Computed values

Formula; Symmetry; System; Method; Remark; Result; experimental value
Rb2CuAuC4; Pmmm; pressurized to 1.5 GPa; GW (G0W0 from HSE06); -; computed band-gap energy 3.48 eV; -
BeZn2S2Se; P3m1; -; PET-MAD-S 1.6 (machine-learned potential); -; lowest zone-center optical phonon frequency (negative if imaginary) 61.38 1/cm; -
Ba2YZrO6; C2/m; -; PBEsol; -; "average DOS within approximately ±0.2 eV of the Fermi level 1.062 states/eV per atom; G_VRH 52.59 GPa; Young's modulus (Voigt–Reuss–Hill average) 138.1 GPa; Poisson's ratio from the Hill-averaged bulk and shear moduli 0.313; longitudinal wave velocity of the polycrystalline aggregate 5.728 km s⁻¹; polycrystalline transverse sound velocity 2.986 km s⁻¹"; -
ZrMoN; P4/nmm; -; PBEsol; -; electron-phonon resistivity at 300 K 17.6 μΩ cm; -
rock-salt scandium arsenide; Fm-3m; -; r2SCAN; -; "unit-cell parameter a 5.484 Å; mass density 4.829 g cm⁻³; mean nearest-neighbor separation 2.742 Å; average nearest-neighbor distance around As (CN = 6) 2.742 Å"; a = 5.487 Å (NaCl type)
CaCu2Zn2; I4/mmm; -; LDA; -; average volume per atom 16.0 Å^3/atom; -
SrTaIr2Al; I-4m2; -; PET-MAD-S 1.6 (machine-learned potential); -; "elastic stiffness constant C44 53.19 GPa; Poisson's ratio from the Hill-averaged bulk and shear moduli 0.314; longitudinal wave velocity of the polycrystalline aggregate 4.168 km s⁻¹; polycrystalline transverse sound velocity 2.169 km s⁻¹; θD^el 265.2 K"; -
LaNiGe3; I4mm; -; r2SCAN; -; "mass density 7.342 g cm⁻³; mean nearest-neighbor separation 2.540 Å; average nearest-neighbor distance around Ni (CN = 5) 2.383 Å"; -
CsRbAuF6; Cm; (010) biaxial strain, ε∥ = +3%, ε⊥ = 0; r2SCAN; -; lowest zone-center optical phonon frequency (negative if imaginary) 48.31 1/cm; -
RhZn2Al; I-4m2; -; PBEsol; -; formation energy from the elements -0.46 eV per atom; -
Tm2In; P63/mmc; -; HSE06; doubtful: the cells may be in different spin or electronic states, so their differences needn't come from the stated change; magnetic moment per atom 1.00 μ_B/atom; -
Sr3Ca3Ga4As8; C2; -; PBEsol; doubtful; low-frequency dielectric constant 21.8; -
TaW2Mo; Pm; -; PBEsol; -; formation energy from the elements -0.09 eV per atom; -
GaPSSe3; P1; -; PBEsol; -; "lowest zone-center optical phonon frequency (negative if imaginary) 53.08 1/cm; mean electronic dielectric constant ε∞ 7.438; direction-averaged n(0) 2.727"; -
LiSr2AgO4; P4/mmm; -; r2SCAN; -; average volume per atom 13.9 Å^3/atom; -
Y3Rh2In; P4/mmm; -; PET-OMAD-S (machine-learned potential); without LO-TO splitting; maximum zone-center phonon frequency (no LO-TO splitting) 187 1/cm; -
tantalum digermanide; P4/nmm; -; r2SCAN; -; "phonon-limited in-plane resistivity ρab at 300 K 20.81 μΩ cm; e-ph resistivity at 300 K (I ∥ c) 73.72 μΩ cm; λe-ph 0.425; mean free path le of conduction electrons at 300 K 6.438 nm"; "TaGe2 (CrSi2 type, P6222): resistivity = 35 μΩ cm (298 K); TaGe2 (P6222): resistivity = 70.5 μΩ cm (298 K)"
ordered Hf0.25Ti0.75C; Pm-3m; -; PBEsol; -; bulk modulus B0 258 GPa; -
GaAlIn2Sb4; Cm; -; r2SCAN; -; avg. NN distance at the In site (4 neighbors) 2.823 Å; -
La3ZnIn2; P4/mmm; (001) biaxial strain, ε∥ = +2.25%, ε⊥ = 0; PET-MAD-S 1.6 (machine-learned potential); without LO-TO splitting; maximum zone-center phonon frequency (no LO-TO splitting) 107 1/cm; -
Be4Te3O; P-43m; -; LDA; -; "longitudinal wave velocity of the polycrystalline aggregate 5.348 km s⁻¹; polycrystalline transverse sound velocity 3.144 km s⁻¹; θD^el 404.0 K"; -
GaSiO3; P-31m; shear strain of +2.25% between the [0001] and [11-20] directions; PBEsol; -; low-frequency dielectric constant 8.3; -
ordered Ta0.5Nb0.5WMo4; P-1; ε_biax = -1.2% in the (100) plane; r2SCAN; -; "longest Ta–neighbour distance in the first coordination sphere 2.779 Å; εzz (z normal to the (100) plane) 1.157 %"; -
CsK2InCl6; R3; (0001) biaxial strain, ε∥ = +2%, ε⊥ = 0; HSE06; -; computed minimum direct band gap 5.275 eV; -
Nb2MoRu; P4/mmm; -; LDA; -; average volume per atom 15.5 Å^3/atom; -
TaTi2Mo5; I4/mmm; -; PET-OMAD-S (machine-learned potential); -; bulk modulus B0 194 GPa; -
Cu4Si; I-42m; -; r2SCAN; -; average volume per atom 13.1 Å^3/atom; -
ordered ZnSe0.25Te0.75; I-42m; -; r2SCAN; -; average volume per atom 27.0 Å^3/atom; -
silver fluoride; P63/mmc; ε_biax = -1.2% in the (0001) plane; LAK; -; average volume per atom 15.0 Å^3/atom; unstrained AgF (Fm-3m): volume = 14.89 Å³/atom (diffraction)
NbSnS2Se2; P-6m2; -; rVV10; without LO-TO splitting; maximum zone-center phonon frequency (no LO-TO splitting) 345 1/cm; -
InGeTe2; R-3m; +1% uniaxial strain along [1-100], other dimensions held; PET-OMat-S (machine-learned potential); -; lowest zone-center optical phonon frequency (negative if imaginary) 38.76 1/cm; -
Zr3Te2; I4/mmm; -; LDA; -; average DOS within approximately ±0.2 eV of the Fermi level 0.612 states/eV per atom; -